DFT results

CuPd2Pt3 (No. 164), at 3 GPa
functional: EAM (force field)
volume per atom: 14.0 A^3/atom

Zr5Ga2C3 (R-3m)
functional: DFT-LDA
volume per atom: 15.5 A^3/atom

IrLa2O5 (No. 87), (100) biaxial strain, ε = +1.6%
functional: DFT (PBEsol)
volume per atom: 14.7 A^3/atom

ordered SnPbSe0.5Te1.5 (No. 12)
functional: PET-MAD-S 1.6 (machine-learned potential)
volume per atom: 32.5 A^3/atom

Mn2PdGaN (No. 123)
functional: MS-PBEl
remark: not the ground state; doubtful: it relaxed to a cell whose proportions differ from the given one's by over 8%
volume per atom: 13.0 A^3/atom

AgCoW2 (No. 25)
functional: DFT (PBEsol)
volume per atom: 14.3 A^3/atom

Zr2AuAg3K4S8 (No. 5), +1.6% axial strain in the [001] direction
functional: PET-OMat-S (machine-learned potential)
volume per atom: 27.4 A^3/atom

ordered InTe0.25Se0.25S0.5 (No. 1), Cm atomic arrangement with 60% mixed pairs
functional: r2SCAN+D3(BJ)
volume per atom: 29.7 A^3/atom

Cu3FeSe2S2 (Cmm2)
functional: optB88-vdW
volume per atom: 19.9 A^3/atom

Co4Ru2MoNb (No. 65)
functional: DFT (PBEsol)
volume per atom: 12.3 A^3/atom

C28H16S2 (No. 14), at 1.5 GPa
functional: rVV10
volume per atom: 9.2 A^3/atom
lab value: C28H16S2 (P21/c) at ambient pressure: volume 10.14 Å³/atom (113 K, diffraction)

KIn3I4 (Cmmm)
functional: DFT (PBEsol)
volume per atom: 40.5 A^3/atom